Relaxed structures from a DFT study of H on S's site in Sb2S3 (Pnma)

They can include metastable forms and reference structures, such as a clean host or a free molecule. Learned potentials proposed many of the starting structures, and made any amorphous part.

A periodic cell (HS35Sb24, charge +1), relaxed in r2SCAN+rVV10 with forces of up to 0.32 eV/Å left:
60
Lattice="0 0 -11.2231 0 -11.4668 0 -11.522 0 0" pbc="T T T"
Sb -1.898 -6.9 -10.589
Sb -9.599 -6.85 -10.432
Sb -5.674 -6.827 -10.377
S -9.606 -1.399 -10.176
S -5.803 -1.396 -10.162
S -1.94 -1.407 -10.162
S -5.822 -9.176 -9.584
S -9.551 -9.131 -9.476
S -1.881 -9.116 -9.481
Sb -7.702 -2.527 -8.922
Sb -3.849 -2.518 -8.912
Sb -0.01 -2.472 -8.896
S -11.483 -6.212 -8.729
S -7.641 -6.222 -8.656
S -3.845 -6.243 -8.717
Sb -11.461 -8.278 -7.357
S -3.844 -0.533 -7.356
S -7.699 -0.533 -7.333
S -0.001 -0.478 -7.345
Sb -7.667 -8.26 -7.163
Sb -3.825 -8.304 -7.183
S -5.752 -3.462 -6.597
S -9.608 -3.425 -6.581
S -1.911 -3.447 -6.623
S -1.894 -7.258 -5.968
S -9.616 -7.252 -5.92
S -5.696 -7.172 -5.896
Sb -9.591 -1.172 -5.598
Sb -5.765 -1.206 -5.603
Sb -1.938 -1.202 -5.622
Sb -7.664 -4.567 -4.866
Sb -11.508 -4.591 -4.822
Sb -3.841 -4.575 -4.844
S -3.841 -10.065 -4.611
H -0.802 -9.989 -4.472
S -7.599 -9.934 -4.469
S -7.684 -2.304 -3.868
S -3.829 -2.309 -3.856
S -0.01 -2.338 -3.822
Sb -1.865 -9.009 -3.5
Sb -5.648 -8.865 -3.335
S -9.581 -5.238 -3.09
S -5.756 -5.205 -3.099
S -1.916 -5.233 -3.08
Sb -9.367 -8.879 -3
S -9.66 -11.007 -1.82
S -5.68 -10.913 -1.77
S -1.877 -10.936 -1.79
Sb -9.579 -3.211 -1.571
Sb -5.747 -3.191 -1.57
Sb -1.895 -3.198 -1.599
S -7.747 -8.074 -1.205
S -11.478 -7.979 -0.972
S -3.797 -7.976 -0.966
S -11.492 -4.279 -0.292
S -7.65 -4.291 -0.29
S -3.835 -4.278 -0.294
Sb -3.765 -10.276 -0.052
Sb -11.512 -10.277 -0.028
Sb -7.567 -10.319 -0.026

A periodic cell (HS71Sb48, charge +1), relaxed in r2SCAN+rVV10:
120
Lattice="0 11.4668 -11.2231 0 -11.4668 -11.2231 -11.522 0 -11.2231" pbc="T T T"
Sb -9.565 -1.189 -28.113
Sb -11.52 -4.565 -27.304
S -7.596 1.408 -27.069
H -10.657 1.511 -26.935
S -7.678 -2.313 -26.355
S -11.509 -2.308 -26.307
Sb -9.568 2.483 -25.948
S -9.594 -5.235 -25.574
S -9.606 6.222 -25.588
S -9.587 0.529 -24.281
S -5.76 0.545 -24.235
Sb -9.596 -3.203 -24.068
Sb -5.754 -3.211 -24.059
S -7.673 3.471 -23.438
S -11.517 -4.294 -22.796
S -7.659 -4.3 -22.787
S -7.69 7.171 -22.794
Sb -11.508 1.151 -22.545
Sb -7.71 1.186 -22.491
Sb -3.893 1.176 -22.489
Sb -9.644 -6.947 -21.837
Sb -9.568 4.547 -21.763
Sb -5.794 4.562 -21.71
S -9.595 -1.449 -21.436
S -5.75 -1.429 -21.417
S -1.924 -1.427 -21.431
S -9.61 10.03 -21.432
S -9.631 2.287 -20.757
S -9.606 -9.162 -20.744
S -5.772 2.291 -20.722
S -1.914 2.324 -20.683
Sb -11.519 -2.548 -20.185
Sb -7.675 -2.545 -20.172
Sb -3.834 -2.521 -20.156
Sb -7.688 8.932 -20.177
S -7.629 -6.291 -19.973
S -11.506 -6.233 -19.983
S -7.706 5.216 -19.968
S -3.865 -6.251 -19.942
S -3.856 5.212 -19.927
S -7.689 -0.533 -18.638
S -3.834 -0.506 -18.61
S -0.002 -0.484 -18.615
Sb -0.014 3.178 -18.628
S -7.678 10.938 -18.64
Sb -7.706 3.179 -18.467
Sb -7.644 -8.33 -18.407
Sb -3.844 3.168 -18.429
S -9.606 -3.474 -17.891
S -5.762 -3.442 -17.868
S -9.603 8.031 -17.877
S -5.764 7.992 -17.886
S -1.916 -3.409 -17.843
S -9.554 -7.266 -17.219
S -1.939 -7.182 -17.183
S -1.875 4.177 -17.196
S -9.651 4.281 -17.212
S -5.808 4.273 -17.182
S -5.753 -7.198 -17.148
Sb -9.613 -1.209 -16.904
Sb -5.788 -1.186 -16.873
Sb -1.942 -1.156 -16.872
Sb -5.733 10.252 -16.896
Sb -7.685 -4.583 -16.11
Sb -3.845 -4.551 -16.11
Sb -7.67 6.886 -16.116
Sb -3.846 6.868 -16.141
S -7.779 1.412 -15.858
S -3.853 -10.04 -15.807
S -3.945 1.505 -15.762
S -7.692 -2.315 -15.123
S -3.841 -2.287 -15.116
S -3.838 9.133 -15.149
Sb -5.739 -8.901 -14.561
Sb -1.941 -8.938 -14.559
Sb -9.661 2.533 -14.584
Sb -5.903 2.557 -14.593
S -5.759 -5.224 -14.359
S -1.927 -5.228 -14.354
S -5.761 6.239 -14.368
S -1.932 6.21 -14.371
Sb -2.161 2.557 -14.289
S -1.833 0.417 -13.127
S -5.85 0.505 -13.067
S -1.935 -10.938 -13.016
S -9.663 0.507 -13.05
Sb -9.619 -3.226 -12.856
Sb -5.769 -3.206 -12.839
Sb -1.921 -3.206 -12.838
Sb -1.929 8.234 -12.842
S -3.78 3.345 -12.506
S -7.735 3.428 -12.274
S -0.018 3.445 -12.255
S -3.837 -8.013 -12.227
S -0.02 -8.02 -12.24
S -3.847 -4.299 -11.566
S -3.845 7.164 -11.563
S -0.014 7.159 -11.562
Sb -0.032 -10.306 -11.269
Sb -7.735 1.133 -11.345
Sb -3.914 1.125 -11.3
Sb -1.987 -6.876 -10.463
Sb -1.841 4.556 -10.473
Sb -5.808 4.623 -10.394
S -1.927 -1.45 -10.221
S -5.752 -1.438 -10.218
S -5.675 2.251 -9.661
S -1.98 2.26 -9.573
Sb -3.837 -2.557 -8.963
Sb -0.006 8.965 -8.928
S -0.04 5.192 -8.754
S -3.837 -0.541 -7.423
S -0.004 -0.539 -7.427
Sb -3.834 3.188 -7.218
Sb -0.03 3.16 -7.216
S -1.919 -3.478 -6.666
Sb -1.915 -1.214 -5.677
Sb -0.011 -4.608 -4.907
S -0.047 1.422 -4.618
S -0.009 -2.346 -3.917

A periodic cell (HS71Sb48, charge -1), relaxed in r2SCAN+rVV10:
120
Lattice="0 11.4668 -11.2231 0 -11.4668 -11.2231 -11.522 0 -11.2231" pbc="T T T"
Sb -11.454 3.173 -29.82
Sb -9.564 -1.148 -28.063
S -7.747 1.435 -27.006
S -7.691 -2.281 -26.323
Sb -9.678 2.682 -25.731
S -9.607 -5.191 -25.534
S -9.617 6.248 -25.542
S -9.564 0.63 -24.215
S -5.807 0.568 -24.159
Sb -9.605 -3.165 -24.004
Sb -5.762 -3.177 -24.017
S -11.414 3.508 -23.309
S -7.639 3.539 -23.274
S -7.684 -4.283 -22.764
S -7.675 7.189 -22.758
S -11.52 7.199 -22.747
Sb -11.488 -10.289 -22.486
Sb -11.463 1.149 -22.52
Sb -3.843 1.194 -22.457
Sb -7.663 1.252 -22.382
Sb -9.514 -6.932 -21.761
Sb -9.6 4.607 -21.619
Sb -5.758 4.61 -21.565
S -5.766 -1.455 -21.386
S -9.6 -1.447 -21.39
S -1.936 -1.448 -21.384
S -9.599 10.043 -21.387
S -9.586 -9.181 -20.738
S -1.871 2.295 -20.681
S -5.733 2.322 -20.595
S -9.545 2.392 -20.519
Sb -3.852 -2.574 -20.138
Sb -7.685 -2.544 -20.108
Sb -7.683 8.939 -20.133
S -7.63 -6.312 -19.99
S -3.873 -6.259 -19.955
S -11.474 -6.244 -19.955
S -3.754 5.194 -19.83
S -7.609 5.292 -19.819
S -11.515 -0.512 -18.6
S -7.686 -0.508 -18.613
S -3.85 -0.548 -18.618
S -0.007 -0.495 -18.595
S -7.682 10.95 -18.59
Sb -7.652 -8.291 -18.407
Sb -7.69 3.213 -18.426
Sb -3.81 3.093 -18.279
S -1.924 -3.459 -17.854
S -9.592 -3.433 -17.835
S -5.767 -3.445 -17.834
S -5.76 8.036 -17.826
S -9.604 8.057 -17.819
S -9.569 -7.236 -17.17
S -5.767 -7.175 -17.134
S -1.977 -7.17 -17.123
S -1.77 4.156 -17.117
S -9.624 4.293 -17.129
S -5.687 4.301 -17.093
Sb -9.563 -1.163 -16.856
Sb -1.927 -1.199 -16.868
Sb -5.712 -1.136 -16.838
Sb -5.734 10.31 -16.836
Sb -7.676 -4.555 -16.09
Sb -3.861 -4.564 -16.083
H -1.01 1.104 -16.102
Sb -7.701 6.914 -16.083
Sb -3.867 6.896 -16.076
Sb -0.014 -4.566 -16.046
S -4.009 1.381 -15.921
S -3.907 -10.022 -15.75
S -7.736 1.435 -15.811
S -7.693 -2.303 -15.073
S -3.85 -2.288 -15.1
S -0.016 -2.294 -15.071
S -3.841 9.169 -15.088
Sb -1.268 2.344 -14.887
Sb -5.732 2.555 -14.698
Sb -5.851 -8.925 -14.559
Sb -1.96 -8.919 -14.481
Sb -9.629 2.539 -14.535
S -5.761 -5.211 -14.321
S -1.93 -5.197 -14.312
S -1.919 6.233 -14.321
S -5.77 6.273 -14.325
S -5.726 0.525 -13.054
S -1.658 0.513 -13.072
S -1.964 -10.952 -12.982
S -9.596 0.502 -13.031
Sb -9.596 -3.189 -12.82
Sb -5.757 -3.189 -12.8
Sb -1.92 -3.169 -12.785
Sb -1.911 8.264 -12.822
S -0.004 -8.043 -12.261
S -7.682 3.434 -12.255
S -3.741 3.487 -12.284
S -3.853 -8.003 -12.175
S -3.841 -4.277 -11.523
S 0 -4.271 -11.535
S -3.849 7.18 -11.547
Sb -7.593 1.137 -11.341
Sb -3.787 1.228 -11.341
Sb -5.676 4.525 -10.566
Sb -1.896 4.574 -10.466
Sb -1.969 -6.89 -10.415
S -5.762 -1.43 -10.162
S -1.918 -1.436 -10.159
S -5.683 2.24 -9.601
S -1.924 2.316 -9.476
Sb -3.837 -2.539 -8.899
Sb 0 -2.533 -8.897
Sb -0.002 8.951 -8.909
S -0.038 5.267 -8.655
S -3.837 -0.513 -7.376
Sb -3.834 3.204 -7.199
Sb -0.016 3.225 -7.2
S -1.919 -3.43 -6.621
Sb -1.897 -1.169 -5.629
Sb -0.014 -4.575 -4.834
S -0.055 1.453 -4.542
S -0.007 -2.303 -3.86

A periodic cell (HS71Sb48, atomic moments summing to 0.5 μB), relaxed in r2SCAN+rVV10:
120
Lattice="0 11.4668 -11.2231 0 -11.4668 -11.2231 -11.522 0 -11.2231" pbc="T T T"
Sb -11.49 3.198 -29.789
Sb -9.582 -1.152 -28.073
Sb -11.52 -4.556 -27.274
S -7.568 1.438 -27.018
S -7.68 -2.283 -26.324
Sb -9.538 2.442 -25.881
S -9.6 6.231 -25.555
S -9.591 -5.208 -25.543
S -9.571 0.504 -24.254
S -5.72 0.542 -24.21
Sb -9.6 -3.178 -24.029
Sb -5.756 -3.184 -24.032
S -11.505 -8.018 -23.453
S -11.482 3.467 -23.459
S -7.662 3.459 -23.457
S -11.517 -4.276 -22.763
S -7.673 -4.283 -22.767
S -11.517 7.186 -22.766
S -7.676 7.18 -22.765
Sb -11.495 -10.288 -22.486
Sb -11.51 1.17 -22.548
Sb -7.68 1.201 -22.458
Sb -3.834 1.173 -22.486
Sb -9.545 -6.893 -21.707
Sb -9.628 4.55 -21.749
Sb -5.807 4.578 -21.692
S -9.592 -1.441 -21.398
S -5.755 -1.442 -21.4
S -1.919 -1.434 -21.4
S -9.599 10.04 -21.396
S -9.597 -9.14 -20.677
S -9.578 2.303 -20.715
S -5.755 2.304 -20.706
S -1.89 2.327 -20.677
Sb -3.836 -2.549 -20.151
Sb -7.678 -2.552 -20.146
Sb -11.517 -2.541 -20.145
Sb -7.684 8.937 -20.132
Sb -11.518 8.958 -20.132
S -7.643 -6.247 -19.952
S -3.813 -6.249 -19.963
S -11.515 5.219 -19.969
S -11.508 -6.222 -19.934
S -7.669 5.235 -19.942
S -3.83 5.226 -19.937
S -11.512 -0.527 -18.613
S -7.678 -0.533 -18.614
S -3.844 -0.535 -18.615
S -0.006 -0.487 -18.59
S -7.685 10.954 -18.595
Sb -7.641 -8.266 -18.45
Sb -3.854 3.191 -18.471
Sb -11.505 3.216 -18.443
Sb -7.682 3.218 -18.44
S -9.594 -3.459 -17.852
S -5.758 -3.465 -17.849
S -1.917 -3.441 -17.839
S -5.756 8.025 -17.847
S -9.606 8.058 -17.825
S -9.574 -7.233 -17.174
S -5.723 -7.173 -17.156
S -1.898 -7.16 -17.162
S -1.899 4.196 -17.156
S -9.601 4.312 -17.164
S -5.752 4.288 -17.149
Sb -9.6 -1.193 -16.868
Sb -5.777 -1.2 -16.865
Sb -1.953 -1.187 -16.866
Sb -5.738 10.287 -16.855
Sb -11.519 -4.586 -16.084
Sb -7.683 -4.585 -16.094
Sb -3.845 -4.577 -16.075
Sb -7.679 6.913 -16.086
Sb -3.838 6.894 -16.089
S -3.8 -10.023 -15.787
S -11.509 1.436 -15.795
S -7.69 1.441 -15.792
S -3.962 1.395 -15.811
H -0.985 1.382 -15.834
S -11.515 -2.318 -15.102
S -7.68 -2.318 -15.103
S -3.843 -2.308 -15.094
S -0.002 -2.291 -15.064
S -3.832 9.163 -15.103
Sb -1.934 2.431 -14.789
Sb -5.693 -8.905 -14.532
Sb -1.887 -8.923 -14.526
Sb -9.603 2.537 -14.525
Sb -5.794 2.568 -14.547
S -5.759 -5.219 -14.325
S -1.918 -5.215 -14.315
S -1.916 6.242 -14.335
S -5.761 6.262 -14.335
S -1.875 0.507 -13.051
S -1.897 -10.944 -12.996
S -9.592 0.52 -12.998
S -5.772 0.543 -13
Sb -9.596 -3.206 -12.824
Sb -5.759 -3.193 -12.809
Sb -1.916 -3.176 -12.809
Sb -1.911 8.268 -12.829
S -3.805 -8.017 -12.217
S -7.691 3.448 -12.217
S -3.825 3.458 -12.245
S -3.836 7.183 -11.554
S -3.84 -4.28 -11.537
Sb -7.626 1.172 -11.257
Sb -3.786 1.194 -11.278
Sb -1.934 -6.894 -10.485
Sb -1.879 4.55 -10.536
Sb -5.686 4.562 -10.495
S -5.766 -1.43 -10.166
S -1.915 -1.438 -10.174
S -5.725 2.29 -9.511
S -1.899 2.293 -9.525
Sb -3.836 -2.537 -8.916
S -3.829 -0.52 -7.387
Sb -3.809 3.213 -7.212
S -1.915 -3.453 -6.633
Sb -1.907 -1.188 -5.647

A periodic cell (HS35Sb24, charge -1), relaxed in r2SCAN+rVV10 with forces of up to 0.16 eV/Å left:
60
Lattice="0 0 -11.2231 0 -11.4668 0 -11.522 0 0" pbc="T T T"
Sb -9.633 -6.932 -10.519
Sb -5.758 -6.909 -10.474
Sb -1.931 -6.949 -10.523
S -1.961 -1.457 -10.103
S -9.664 -1.418 -10.107
S -5.806 -1.428 -10.12
S -9.63 -9.164 -9.453
S -5.782 -9.186 -9.485
S -1.929 -9.162 -9.422
Sb -7.731 -2.536 -8.905
Sb -3.868 -2.534 -8.828
Sb -0.06 -2.518 -8.805
S -7.685 -6.248 -8.713
S -3.872 -6.244 -8.71
S 0 -6.235 -8.719
Sb -0.015 -8.272 -7.352
S -7.687 -0.53 -7.341
S -3.849 -0.511 -7.338
S -0.026 -0.465 -7.29
Sb -3.851 -8.272 -7.249
Sb -7.672 -8.248 -7.222
S -5.762 -3.475 -6.585
S -1.919 -3.513 -6.614
S -9.622 -3.405 -6.572
S -1.916 -7.354 -5.888
S -9.62 -7.222 -5.931
S -5.764 -7.18 -5.898
Sb -9.527 -1.158 -5.583
Sb -5.705 -1.208 -5.599
Sb -1.861 -1.069 -5.522
Sb -3.813 -4.564 -4.887
Sb -0.064 -4.54 -4.881
Sb -7.701 -4.593 -4.785
S -4.117 -10.105 -4.621
S -7.642 -10.031 -4.543
H -10.682 -9.873 -4.477
Sb -1.829 -9.596 -3.876
S -7.698 -2.305 -3.832
S -3.862 -2.329 -3.821
S -0.026 -2.279 -3.835
Sb -9.58 -8.894 -3.479
Sb -5.803 -8.838 -3.318
S -9.62 -5.194 -3.062
S -5.787 -5.2 -3.078
S -1.922 -5.24 -3.094
S -1.945 -11.119 -1.778
S -9.654 -10.913 -1.828
S -5.791 -10.896 -1.748
Sb -5.741 -3.193 -1.555
Sb -1.913 -3.228 -1.569
Sb -9.603 -3.194 -1.542
S -3.795 -8.031 -0.988
S -0.045 -8.017 -0.992
S -7.711 -8.006 -0.949
S -11.515 -4.292 -0.27
S -7.677 -4.263 -0.264
S -3.841 -4.303 -0.288
Sb -3.844 -10.309 -0.067
Sb -0.028 -10.328 -0.13
Sb -7.707 -10.284 -0.014

A periodic cell (HS35Sb24, charge +1), relaxed in HSE06 with forces of up to 0.17 eV/Å left:
60
Lattice="0 0 -11.2231 0 -11.4668 0 -11.522 0 0" pbc="T T T"
Sb -9.607 -6.965 -10.614
Sb -5.831 -6.866 -10.37
Sb -1.894 -6.883 -10.378
S -9.615 -1.435 -10.152
S -1.944 -1.426 -10.16
S -5.759 -1.419 -10.143
S -5.676 -9.204 -9.606
S -1.966 -9.156 -9.48
S -9.628 -9.143 -9.504
Sb -7.698 -2.514 -8.902
Sb -3.842 -2.509 -8.907
Sb -0.017 -2.477 -8.894
S -7.641 -6.303 -8.734
S -3.865 -6.273 -8.669
S -0.033 -6.253 -8.74
Sb -0.026 -8.293 -7.362
S -7.689 -0.567 -7.343
S -3.832 -0.553 -7.323
S -0.009 -0.524 -7.332
Sb -7.655 -8.304 -7.174
Sb -3.816 -8.277 -7.168
S -9.599 -3.453 -6.612
S -5.756 -3.455 -6.593
S -1.903 -3.434 -6.582
S -9.597 -7.271 -6.007
S -1.871 -7.312 -5.935
S -5.78 -7.207 -5.901
Sb -9.577 -1.232 -5.628
Sb -5.764 -1.227 -5.6
Sb -1.942 -1.205 -5.617
Sb -3.832 -4.559 -4.875
Sb -11.512 -4.574 -4.827
Sb -7.658 -4.574 -4.847
S -7.708 -10.088 -4.603
S -3.966 -9.943 -4.451
H -10.732 -9.929 -4.407
S -7.686 -2.328 -3.878
S -3.838 -2.323 -3.885
S -11.51 -2.35 -3.838
Sb -9.62 -8.998 -3.456
Sb -5.909 -8.903 -3.331
S -9.582 -5.226 -3.107
S -5.744 -5.194 -3.125
S -1.924 -5.223 -3.118
Sb -2.215 -8.895 -2.991
S -1.839 -10.997 -1.826
S -9.638 -10.915 -1.783
S -5.864 -10.911 -1.762
Sb -9.587 -3.246 -1.595
Sb -5.737 -3.234 -1.569
Sb -1.903 -3.246 -1.581
S -3.787 -8.126 -1.193
S -0.019 -8.012 -0.965
S -7.712 -8.008 -0.945
S -11.508 -4.294 -0.312
S -7.642 -4.303 -0.311
S -3.826 -4.294 -0.307
Sb -7.769 -10.305 -0.063
Sb -3.987 -10.328 -0.023
Sb -0.019 -10.288 -0.043

A periodic cell (HS35Sb24, net moment 1 μB), relaxed in HSE06 with forces of up to 0.43 eV/Å left:
60
Lattice="0 0 -11.2231 0 -11.4668 0 -11.522 0 0" pbc="T T T"
Sb -7.603 -10.236 -11.206
Sb -9.568 -6.911 -10.511
Sb -1.891 -6.921 -10.529
Sb -5.728 -6.885 -10.448
S -9.61 -1.424 -10.128
S -5.78 -1.425 -10.125
S -1.937 -1.432 -10.128
S -5.709 -9.157 -9.508
S -1.866 -9.123 -9.472
S -9.558 -9.11 -9.444
Sb -7.696 -2.517 -8.894
Sb -3.85 -2.524 -8.893
Sb -0.012 -2.485 -8.877
S -3.807 -6.253 -8.729
S -11.492 -6.225 -8.741
S -7.605 -6.238 -8.72
Sb -11.446 -8.227 -7.351
S -7.687 -0.555 -7.324
S -3.841 -0.559 -7.34
S 0 -0.522 -7.319
Sb -7.618 -8.21 -7.209
Sb -3.804 -8.236 -7.229
S -5.751 -3.451 -6.579
S -9.596 -3.422 -6.565
S -1.91 -3.444 -6.594
S -9.553 -7.202 -5.96
S -1.859 -7.285 -5.925
S -5.692 -7.167 -5.904
Sb -9.572 -1.19 -5.602
Sb -5.754 -1.211 -5.6
Sb -1.944 -1.218 -5.624
Sb -7.675 -4.549 -4.854
Sb -11.516 -4.561 -4.804
Sb -3.847 -4.565 -4.835
H -1.014 -10.14 -4.581
S -3.947 -10.053 -4.546
S -7.604 -10.002 -4.522
S -7.68 -2.303 -3.874
S -3.835 -2.317 -3.867
S -0.001 -2.319 -3.838
Sb -1.927 -9.052 -3.526
Sb -9.552 -9.02 -3.365
Sb -5.748 -8.881 -3.289
S -9.585 -5.19 -3.097
S -5.752 -5.172 -3.105
S -1.913 -5.194 -3.089
S -9.561 -10.926 -1.758
S -1.844 -10.937 -1.781
S -5.728 -10.865 -1.714
Sb -9.577 -3.203 -1.575
Sb -5.733 -3.198 -1.564
Sb -1.891 -3.198 -1.587
S -11.449 -7.979 -0.961
S -7.664 -7.999 -0.966
S -3.774 -7.996 -0.976
S -11.491 -4.257 -0.31
S -7.647 -4.269 -0.311
S -3.818 -4.263 -0.311
Sb -11.476 -10.265 -0.095
Sb -3.769 -10.242 -0.042

A periodic cell (HS35Sb24, charge -1), relaxed in HSE06 with forces of up to 0.11 eV/Å left:
60
Lattice="0 0 -11.2231 0 -11.4668 0 -11.522 0 0" pbc="T T T"
Sb -9.513 -6.899 -10.461
Sb -5.673 -6.915 -10.404
Sb -1.93 -6.911 -10.418
S -1.962 -1.461 -10.124
S -9.62 -1.434 -10.136
S -5.789 -1.447 -10.128
S -5.661 -9.194 -9.483
S -9.502 -9.076 -9.357
S -1.885 -9.142 -9.438
Sb -3.871 -2.562 -8.894
Sb -7.708 -2.51 -8.877
Sb -0.022 -2.493 -8.88
S -11.5 -6.22 -8.697
S -7.562 -6.241 -8.661
S -3.787 -6.293 -8.629
Sb -11.435 -8.251 -7.36
S -3.849 -0.576 -7.356
S -7.687 -0.537 -7.343
S -0.004 -0.524 -7.34
Sb -7.641 -8.235 -7.185
Sb -3.813 -8.337 -7.085
S -1.917 -3.456 -6.622
S -9.596 -3.408 -6.571
S -5.76 -3.43 -6.566
S -1.795 -7.337 -5.88
S -9.57 -7.198 -5.948
S -5.701 -7.156 -5.872
Sb -9.504 -1.169 -5.6
Sb -1.902 -1.228 -5.648
Sb -5.67 -1.13 -5.578
Sb -3.898 -4.558 -4.867
Sb -7.694 -4.522 -4.889
H -1.105 -10.361 -4.816
Sb -0.021 -4.564 -4.794
S -4.129 -10.086 -4.695
S -7.878 -10.009 -4.552
S -7.704 -2.297 -3.866
S -3.846 -2.304 -3.891
S -0.02 -2.314 -3.844
Sb -1.335 -9.102 -3.643
Sb -5.864 -8.947 -3.496
Sb -9.758 -8.789 -3.262
S -9.609 -5.172 -3.101
S -5.765 -5.152 -3.122
S -1.928 -5.19 -3.097
S -5.757 -10.864 -1.753
S -1.696 -10.909 -1.792
S -9.601 -10.812 -1.77
Sb -9.582 -3.189 -1.582
Sb -5.739 -3.195 -1.56
Sb -1.888 -3.204 -1.584
S -3.765 -7.954 -0.982
S -7.624 -7.948 -0.883
S -11.419 -7.965 -0.85
S -11.497 -4.253 -0.314
S -7.656 -4.272 -0.33
S -3.828 -4.272 -0.317
Sb -11.457 -10.283 -0.053
Sb -3.763 -10.202 -0.122
Sb -7.586 -10.222 -0.028

A periodic cell (HS35Sb24, charge +1), relaxed in DD-RSH-CAM with forces of up to 0.13 eV/Å left:
60
Lattice="0 0 -11.2231 0 -11.4668 0 -11.522 0 0" pbc="T T T"
Sb -9.607 -6.961 -10.611
Sb -5.832 -6.866 -10.372
Sb -1.895 -6.882 -10.382
S -9.615 -1.434 -10.156
S -1.945 -1.425 -10.164
S -5.759 -1.419 -10.147
S -5.678 -9.207 -9.604
S -1.966 -9.158 -9.478
S -9.627 -9.145 -9.503
Sb -7.699 -2.518 -8.902
Sb -3.843 -2.513 -8.909
Sb -0.018 -2.48 -8.895
S -7.644 -6.3 -8.731
S -3.866 -6.27 -8.667
S -0.031 -6.25 -8.74
Sb -0.026 -8.295 -7.364
S -7.69 -0.566 -7.345
S -3.832 -0.552 -7.324
S -0.009 -0.523 -7.333
Sb -7.656 -8.307 -7.171
Sb -3.815 -8.279 -7.166
S -9.599 -3.455 -6.612
S -5.756 -3.457 -6.593
S -1.903 -3.435 -6.582
S -9.599 -7.27 -6.002
S -1.867 -7.311 -5.932
S -5.78 -7.205 -5.897
Sb -9.578 -1.229 -5.626
Sb -5.764 -1.225 -5.6
Sb -1.942 -1.203 -5.615
Sb -3.832 -4.561 -4.876
Sb -11.512 -4.576 -4.829
Sb -7.657 -4.576 -4.848
S -7.709 -10.09 -4.606
S -3.963 -9.944 -4.454
H -10.74 -9.928 -4.412
S -7.686 -2.326 -3.878
S -3.838 -2.321 -3.884
S -11.51 -2.348 -3.837
Sb -9.623 -8.995 -3.458
Sb -5.908 -8.9 -3.332
S -9.582 -5.228 -3.105
S -5.744 -5.196 -3.123
S -1.924 -5.225 -3.117
Sb -2.209 -8.894 -2.994
S -1.84 -11 -1.826
S -9.638 -10.918 -1.785
S -5.863 -10.915 -1.765
Sb -9.586 -3.243 -1.594
Sb -5.736 -3.231 -1.569
Sb -1.903 -3.243 -1.58
S -3.788 -8.121 -1.195
S -0.02 -8.011 -0.966
S -7.711 -8.005 -0.946
S -11.507 -4.295 -0.308
S -7.641 -4.304 -0.307
S -3.825 -4.295 -0.304
Sb -7.766 -10.306 -0.062
Sb -3.984 -10.328 -0.025
Sb -0.018 -10.291 -0.04

A periodic cell (HS35Sb24, net moment 1 μB), relaxed in DD-RSH-CAM with forces of up to 0.25 eV/Å left:
60
Lattice="0 0 -11.2231 0 -11.4668 0 -11.522 0 0" pbc="T T T"
Sb -7.604 -10.238 -11.218
Sb -9.566 -6.903 -10.504
Sb -5.72 -6.888 -10.454
Sb -1.891 -6.914 -10.526
S -9.61 -1.419 -10.136
S -5.785 -1.425 -10.131
S -1.937 -1.432 -10.131
S -5.712 -9.157 -9.504
S -1.866 -9.119 -9.465
S -9.552 -9.106 -9.437
Sb -7.7 -2.519 -8.899
Sb -3.852 -2.526 -8.897
Sb -0.011 -2.484 -8.88
S -11.491 -6.222 -8.737
S -7.602 -6.237 -8.717
S -3.807 -6.249 -8.726
Sb -11.444 -8.232 -7.353
S -7.687 -0.553 -7.324
S -3.844 -0.558 -7.343
S 0 -0.517 -7.319
Sb -7.622 -8.21 -7.2
Sb -3.806 -8.24 -7.228
S -5.751 -3.451 -6.578
S -9.598 -3.42 -6.563
S -1.909 -3.445 -6.597
S -9.558 -7.194 -5.957
S -1.855 -7.291 -5.919
S -5.69 -7.164 -5.898
Sb -9.571 -1.185 -5.597
Sb -5.753 -1.208 -5.6
Sb -1.942 -1.215 -5.623
Sb -7.676 -4.552 -4.858
Sb -11.515 -4.566 -4.81
Sb -3.846 -4.571 -4.838
H -1.016 -10.154 -4.591
S -3.946 -10.054 -4.552
S -7.625 -9.986 -4.519
S -7.68 -2.304 -3.872
S -3.834 -2.321 -3.865
S -0.003 -2.32 -3.837
Sb -1.887 -9.083 -3.558
Sb -9.564 -8.985 -3.337
Sb -5.75 -8.876 -3.299
S -9.585 -5.195 -3.096
S -5.753 -5.173 -3.105
S -1.911 -5.2 -3.09
S -9.575 -10.919 -1.763
S -1.841 -10.939 -1.771
S -5.726 -10.87 -1.72
Sb -9.578 -3.204 -1.574
Sb -5.733 -3.196 -1.564
Sb -1.889 -3.199 -1.588
S -11.452 -7.983 -0.954
S -7.665 -7.997 -0.977
S -3.766 -7.999 -0.98
S -11.491 -4.261 -0.305
S -7.647 -4.271 -0.308
S -3.819 -4.265 -0.308
Sb -11.478 -10.268 -0.076
Sb -3.772 -10.247 -0.043
